{"formula": "Cd3SnSi2O8", "sg": "C2/m", "xc": "GGA-PBEsol", "calculated band gap [eV]": 1.6}
{"formula": "Li", "sg": "Fm3̄m", "xc": "HSE", "calculated band gap [eV]": 0.0, "experiment": "Li (phase not stated): band gap 0 eV (a metal, no gap)"}
{"formula": "HfSn₄S₄Se₆", "sg": "P3m1", "case": "-1% biaxial strain in the (0001) plane", "xc": "rev-vdW-DF2", "calculated band gap [eV]": 0.3}
{"formula": "Mg4Sc5Ni", "sg": "P4/mmm", "case": "+2% uniaxial strain along [001]", "xc": "GGA-PBEsol", "calculated band gap [eV]": 0.0}
{"formula": "SeO₂", "sg": "Pmc2₁", "case": "at 1 GPa", "xc": "LDA", "calculated band gap [eV]": 3.6}
{"formula": "TiVCSi", "sg": "P3̄m1", "case": "-2.4% uniaxial strain along [0001], other dimensions held", "xc": "HSE12s", "calculated band gap [eV]": 0.0}
{"formula": "D1a WNi₄", "xc": "BEEF-vdW", "calculated band gap [eV]": 0.0}
{"formula": "platinum zinc silicide (Pt₂ZnSi₂)", "sg": "C2/m", "xc": "LDA", "calculated band gap [eV]": 0.0}
{"formula": "C7H4Cl2Se", "sg": "P21/m", "xc": "r2SCAN+D3(BJ)", "calculated band gap [eV]": 1.1}
{"formula": "TiVMn4", "sg": "P-3m1", "case": "on the lattice of TiNbMn4", "xc": "HSE03", "calculated band gap [eV]": 0.0}
{"formula": "lead cadmium tin sulfide (Pb₂CdSn₃S₆)", "sg": "C2/m", "case": "-3% uniaxial strain along [100]", "xc": "HSE", "calculated band gap [eV]": 0.4}
{"formula": "Pb2MgGeS4", "sg": "Pmm2", "xc": "LDA", "calculated band gap [eV]": 0.0}
{"formula": "CaMgZnSi2", "sg": "I-4m2", "xc": "r²SCAN", "calculated band gap [eV]": 0.0}
{"formula": "intermetallic TiNiCu", "sg": "Cmcm", "xc": "GGA-PBEsol", "calculated band gap [eV]": 0.0}
{"formula": "CdGa₂O₄ spinel", "case": "at 4 GPa", "xc": "evGW@r2SCAN", "calculated band gap [eV]": 4.1, "experiment": "CdGa2O4 (Fd-3m) at ambient pressure: band gap 3.5 eV (powder, diffuse reflectance)"}
{"formula": "KTlInTiCl₆", "sg": "R3", "case": "+1% biaxial strain in the (11-20) plane", "xc": "HSE", "calculated band gap [eV]": 2.6}